Calculated properties

Calculations on Zn2Pt [I4/mmm] (same cell size and shape as PtAu2) with r2SCAN (remark: doubtful) yield an average Fermi velocity of 8.677 10⁵ m/s. Calculations on RuVMoC [P-3m1] with optB86b-vdW yield a near-Fermi-level density of states (DOS, window half-width ≈ 0.2 eV) of 0.738 states/eV per atom. With r2SCAN, we obtain for AgGe2SiP4 [Fmm2] an enthalpy of formation of -0.02 eV atom⁻¹. With HSE06, we obtain for K2RbCsO4 [C2] (remark: doubtful: it includes the strain energy of another functional's geometry) a mixing enthalpy with respect to C2/c CsKO2 and C2/c RbKO2 of 2.101 meV/atom. With HSE06, we obtain for Cu2LuMg [Fm-3m] (remark: without LO-TO splitting) a maximum zone-center phonon frequency (no LO-TO splitting) of 229 cm^-1. With PET-OMAD-S (machine-learned potential), we obtain for BeZnSe2 [I-42d] a volume of 19.4 A^3/atom. Calculations on Pt2NiV [P4/mmm] with MS0 (remark: doubtful: it includes the strain energy of another functional's geometry) yield an enthalpy of formation of -0.54 eV atom⁻¹. Calculations on SnSi5 [I-4m2] with v2-sregTM yield a harmonic average of the effective mass of holes over crystal directions of 0.195 m_e. With r2SCAN+D3(BJ), we obtain for ZrSe5 [Cmcm] (-1.6% [001] uniaxial strain) a lattice constant a of 3.717 Å, a cell parameter along the b axis of 13.81 Å, a c lattice constant of 12.15 Å, a volumetric mass density of 5.179 g/cm3, a mean nearest-neighbor separation of 2.544 Å and a shortest Zr–X distance (X in the first shell) of 2.730 Å. With rev-vdW-DF2, we obtain for AlAgS2 [R-3m] ((0001) biaxial strain, ε = +2%) a calculated Eg^dir of 2.304 eV. When unstrained AlAgS2 (chalcopyrite, I-42d) is measured, the band gap is 3.13 eV. With SCAN0, we obtain for rock-salt CdS [Fm-3m] (+1% biaxial strain in the (111) plane) a calculated Eg of 2.13 eV. As measured, unstrained CdS (hexagonal, P63mc) has a band gap of 2.53 eV. Calculations on LaNaTe2 [R-3m] with LDA yield a volume of 32.6 A^3/atom. With PBEsol, we obtain for Al4PAs2Sb [R3m] (+1% uniaxial strain along [0001]) a frequency of the lowest Γ-point optical mode (negative values denote imaginary frequencies) of 47.68 cm^-1, an isotropic average of the lattice thermal conductivity tensor at room temperature of 25.14 W/(m K), a lattice thermal conductivity perpendicular to the c axis at room temperature of 30.05 W/(m K) and an orientation-averaged phonon thermal conductivity at room temperature for isotopically pure material of 25.33 W/(m K). Calculations on Cd3Mg2Se5 [R-3m] (+1.8% shear, axes [1-100] and [11-20]) with DD-r2SCANH yield a calculated Eg of 1.43 eV. Calculations on Cd5Se4Te [R3m] with r2SCAN-L yield a volume of 30.5 A^3/atom. With r2SCAN, we obtain for CdZr2C [P63/mmc] a volume of 18.4 A^3/atom. Calculations on Al3CoPt2Ti3 [P-62m] with r2SCAN+rVV10 yield a near-Fermi-level density of states (DOS, window half-width ≈ 0.2 eV) of 0.433 states/eV per atom. With r2SCAN, we obtain for WC-type ZrTe a lattice constant a of 3.806 Å, a c lattice constant of 3.868 Å, a volumetric mass density of 7.487 g/cm3 and a mean nearest-neighbor separation of 2.927 Å. As measured, it has a = 3.763, c = 3.862 Å (diffraction). Calculations on ZrPt2Ni [P4/mmm] with r2SCAN yield a volume of 15.2 A^3/atom. With HISS, we obtain for LiScBaSSe2 [Cmcm] ((100) biaxial strain, ε = +2%) a calculated Eg^dir of 2.825 eV, a strain energy of 6.344 meV/atom and an average in-plane stress (σxx + σyy)/2 (tensile > 0) of 2.119 GPa. Calculations on CuNaK2F6 elpasolite with HSE06 yield an enthalpy of formation of -2.44 eV atom⁻¹. Calculations on SiO2 [P21/c] ((100) biaxial strain, ε = +0.75%) with HSE06 yield a calculated Eg^dir of 7.473 eV. Measurements on unstrained SiO2 (P42/mnm) find an optical gap of 8.75 eV (single crystal, 290 K, optical absorption threshold). With MACE-MPA-0+D3(BJ) (machine-learned potential), we obtain for Al2SeSH2 [P1] a bulk modulus B of 19 GPa. Calculations on ScGaAlN3 [P3m1] (-1% uniaxial strain along [1-100]) with M06-SX yield a calculated Eg of 2.83 eV. With PBEsol, we obtain for wurtzite ZnSe ((11-20) biaxial strain, ε = -1%) a volume of 22.2 A^3/atom. When unstrained ZnSe (P63mc) is measured, the volume is 22.39 Å³/atom (diffraction). With PBEsol, we obtain for MgCaRb2F6 [Fm-3m] a volume of 15.2 A^3/atom. Calculations on BeO [P42/mnm] (+2.4% biaxial strain in the (100) plane) with HSE06+BSE yield a binding energy of the lowest zero-momentum exciton of 0.665 eV, an energy of the first bright exciton of 8.042 eV and a BSE refractive index at 589 nm of 1.762. Measurements on unstrained BeO (P63mc) find a refractive index of 1.73. Measurements on unstrained BeO (wurtzite, P63mc) find an exciton binding energy of 175 meV, or 0.175 eV. With RPA@r2SCAN, we obtain for ZnHf2N [R-3m] (remark: doubtful: it includes the strain energy of another functional's geometry) an enthalpy of formation of -0.95 eV atom⁻¹. With PET-MAD-S 1.6 (machine-learned potential), we obtain for GaKS2 [I4/mcm] a volume of 23.2 A^3/atom. Calculations on LuNa3Br6 [R3] with optB88-vdW yield a calculated Eg^dir of 4.348 eV. With HSEsol, we obtain for Bi2Te3-type In2Te3 (+2.4% [0001] uniaxial strain) a calculated Eg of 0.00 eV. When unstrained In2Te3 (defect zincblende, F-43m) is measured, the band gap is 1.12 eV. Calculations on AlNb4C2As [P-6m2] with HISS+SOC yield a calculated Eg of 0.00 eV.